First-principles data

- CaMg5P4 (space group #164), +2.4% biaxial strain in the (0001) plane: r²SCAN volume 21.2 Å³ per atom
- rock-salt InN, -0.8% biaxial strain in the (110) plane: LDA volume 12.0 Å³ per atom; vs experimental value: unstrained InN (P63mc): volume 15.39 Å³/atom (diffraction)
- TiPdAl (space group #194), +2% biaxial strain in the (0001) plane, other dimensions held: PET-OMAD-S (machine-learned potential) energy relative to the unstrained cell 13.01 meV/atom, mean in-plane stress, positive in tension 6.638 GPa
- AgMg2GaTe4 (space group #121): PET-OMat-S (machine-learned potential) formation energy -0.58 eV per atom
- ottemannite (Sn2S3), +1% uniaxial strain along [010]: PBEsol0 lowest optical phonon at the zone centre (negative if imaginary) 31.25 cm⁻¹
- CaSnSSe (space group Pmm2): r²SCAN computed smallest direct gap 0.325 eV
- V3B4 (space group #71), -2% uniaxial strain along [100]: r²SCAN lowest optical phonon at the zone centre (negative if imaginary) 253.8 cm⁻¹
- In3Al2PAs4 (space group #160): TASK computed smallest direct gap 1.619 eV
- HfCo2Al (space group #139): PBEsol magnetic moment 0.24 μB per atom; vs experimental value: HfCo2Al (Heusler): saturation moment per atom 0.205 μB
- HfNbN2 (space group P63/mmc), on the lattice of HfZrN2: PBEsol (remark: doubtful) density of states within about 0.2 eV of the Fermi level 0.588 states/eV per atom
- YSi2TaO8 (space group #82): r²SCAN density 6.322 g/cm³, mean distance to the nearest neighbour 1.733 Å, lattice constant a 4.733 Å, lattice constant c 10.65 Å, mean distance from the Y site to its 8 nearest neighbours 2.310 Å
- YSi2 (space group I4/mmm): HSE06 density of states within about 0.2 eV of the Fermi level 0.285 states/eV per atom, mean Fermi velocity 9.446 10⁵ m/s